Computed values

Q: What does rev-vdW-DF2 give for HfSnSe2Te2 in C2/m?
A: The cell volume per atom is 28.7 Å³ per atom.

Task: estimate the DFT (PBEsol) result for AgSnZnMnSe4 in C2, monoclinic (120-degree spiral spin configuration).
Answer: density of states within about 0.4 eV of the Fermi energy 0.301 states/eV per atom, largest local spin magnetic moment μ_spin 3.816 Bohr magnetons and relative total energy (ferromagnetic start = 0) 82.62 meV per Mn atom

Q: What does r2SCAN meta-GGA give for GePb3 in Pmmn?
A: The density of states within about 0.2 eV of the Fermi energy is 0.226 states/eV per atom.

Q: What does r²SCAN+rVV10 give for CoZr4N5 in I4/m, tetragonal (remark: not the ground state)?
A: The formation energy from the elements is -1.66 eV per atom.

Task: estimate the PBEsol+DMFT result for PdPt3Se8 in R-3, rhombohedral.
Answer: highest long-lived on-site d-electron moment in the paramagnetic (PM) phase 0.065 Bohr magnetons, largest equal-time local magnetic moment of any d shell 0.876 Bohr magnetons and quasiparticle mass enhancement 1/Z 1.016

Q: What does r²SCAN+rVV10 give for MgCdScN in R3m, rhombohedral (remark: doubtful: it includes the strain energy of another functional's geometry)?
A: The energy relative to the ordered P2/m structure is -167.8 meV atom⁻¹.

Task: estimate the OFR2 result for Au5Ag4 in I4/mmm, tetragonal.
Answer: density of states within about 0.2 eV of the Fermi energy 0.272 states/eV per atom

Q: What does PET-OMAD-S (machine-learned potential) give for Hg5BeSe5Te in Pmm2 (remark: without LO-TO splitting)?
A: The highest Γ-point phonon frequency is 438 cm-1.

Q: What does LAK give for Ti4CN in Cmmm, orthorhombic (remark: doubtful: it includes the strain energy of another functional's geometry)?
A: The formation energy from the elements is -1.03 eV per atom.

Q: What does BLYP give for Na6ZnSn2 in C2/m (remark: doubtful: it includes the strain energy of another functional's geometry)?
A: The formation energy from the elements is -0.23 eV per atom.

Q: What does DFT (PBEsol) give for HfZrSi4C6 in Cm?
A: The strong-absorption onset (α = 10 μm⁻¹) is 2.172 eV, the reflectance R at λ = 589 nm is 37.60 %, the refractive index n (λ = 589 nm) is 4.128, the k (589 nm) is 0.409, the refractive index n (λ = 193 nm) is 2.385 and the k (193 nm) is 1.668.

Q: What does r2SCAN meta-GGA give for In2Al5As6Sb in R3m, rhombohedral (+0.75% axial strain in the [1-100] direction)?
A: The cell parameter a is 4.158 Å, the c-axis lattice parameter is 71.36 Å, the mass density is 4.384 g/cm³, the mean nearest-neighbor separation is 2.504 Å, the minimum first-shell distance around Sb is 2.645 Å and the largest Sb–ligand distance in the first coordination shell is 2.706 Å.

Q: What does HSE06+D3 give for CO in Pnma, orthorhombic?
A: The cell parameter a is 7.528 Å, the b-axis lattice constant is 5.855 Å, the c-axis lattice parameter is 3.991 Å, the mass density is 1.058 g/cm³, the mean nearest-neighbor separation is 1.131 Å and the minimum first-shell distance around O is 1.131 Å.
Experiment gives CO (solid) a density of 1030 kg/m³ (solid cryogen).

Task: estimate the HISS result for YSi3 in Cmcm, orthorhombic (P = 2 GPa).
Answer: theoretical band gap 0.00 eV

Q: What does DFT (PBEsol) give for BSc3N4 in Imm2, orthorhombic (remark: doubtful)?
A: The electron effective mass is 0.50 m0.

Q: What does r²SCAN-L give for RhPt5 in P4/mmm (+3% biaxial strain in the (001) plane)?
A: The density of states within about 0.2 eV of the Fermi energy is 1.871 states/eV per atom.

Q: What does r²SCAN+SOC give for Au2CuIn in Fm-3m?
A: The density of states within about 0.2 eV of the Fermi energy is 0.257 states/eV per atom and the ⟨vF⟩ is 13.63 10⁵ m/s.

Task: estimate the optB88-vdW result for Al3In2P2Sb3 in Cm, monoclinic (in the Al3In2As2Sb3 lattice).
Answer: electron effective mass 0.06 m0

Q: What does HSE06+D3 give for CS2 in P4_2/mnm, tetragonal (under biaxial strain of +0.75% in the (001) plane)?
A: The theoretical direct gap Eg,dir is 4.101 eV.

Task: estimate the DFT (PBEsol) result for CaCu5-type YCo5.
Answer: cell parameter a 4.829 Å, c-axis lattice parameter 3.891 Å, mass density 8.105 g/cm³, mean nearest-neighbor separation 2.459 Å, minimum first-shell distance around Co 2.393 Å and largest Co–ligand distance in the first coordination shell 2.415 Å
In the lab, it shows a = 4.94, c = 3.98 Å and a density of 7.59 g/cm³ (hexagonal).

Q: What does HSE06@PBE give for Ba2BiTaO6 in Pmm2, orthorhombic (-2% axial strain in the [010] direction)?
A: The theoretical direct gap Eg,dir is 3.394 eV.
Measurements on Ba2BiTaO6 (R-3) find a band gap of 3.2 eV (film, 40 nm, optical absorption).

Q: What does r²SCAN+SOC give for Sr2FeZnO6 in Fm-3m, cubic (P = 9 GPa)?
A: The density of states within about 0.2 eV of the Fermi energy is 0.421 states/eV per atom, the largest local spin magnetic moment μ_spin is 2.454 Bohr magnetons and the highest atom-resolved orbital moment mL in absolute value is 0.003 Bohr magnetons.

Task: estimate the r2SCAN meta-GGA result for HfTa4Fe in C2/m, monoclinic.
Answer: cell volume per atom 17.5 Å³ per atom

Task: estimate the vdW-DF2 result for RuNi4 in Immm, orthorhombic.
Answer: formation energy from the elements 0.06 eV per atom

Task: estimate the SevenNet-l3i5 (machine-learned potential) result for Pb2AlNbO6 in Fm-3m, cubic.
Answer: polycrystalline longitudinal sound velocity 5.718 km s⁻¹, transverse acoustic velocity vT in polycrystalline form 3.059 km s⁻¹ and Debye temperature from elastic constants 438.1 K

Task: estimate the HSE06 hybrid DFT result for Mn3TeO8 in P2.
Answer: net spin moment 0.92 μB/atom

Q: What does MACE-MPA-0 (machine-learned potential) give for IrNi2Cu2 in Imm2, orthorhombic (remark: without LO-TO splitting)?
A: The highest Γ-point phonon frequency is 228 cm-1.

Task: estimate the rev-vdW-DF2 result for MnPtSe3S in Pm, monoclinic (uud spin arrangement).
Answer: mean nearest-neighbor separation 2.413 Å

Q: What does r2SCAN meta-GGA give for Ag2CdZn3Ga2S8 in P1, triclinic (-1.5% axial strain in the [010] direction)?
A: The mh* (harmonic average over directions) is 0.556 m0, the elastic strain energy is 1.078 meV atom⁻¹ and the stress along the uniaxial loading direction (positive for tension) is -1.008 GPa.

Task: estimate the optB88-vdW result for V3Cr3Ge2 in R32 (+0.8% biaxial strain in the (0001) plane).
Answer: density of states within about 0.2 eV of the Fermi energy 0.523 states/eV per atom

Q: What does DFT (PBEsol) give for MnFeSn2 in P4/mmm, tetragonal (remark: not the ground state)?
A: The formation energy from the elements is 0.27 eV per atom.

Task: estimate the r2SCAN meta-GGA result for LiGaSe2 in I-42d, tetragonal.
Answer: cell volume per atom 23.3 Å³ per atom
Measurements on LiGaSe2 (Pna21) find a volume of 22.98 Å³/atom (diffraction).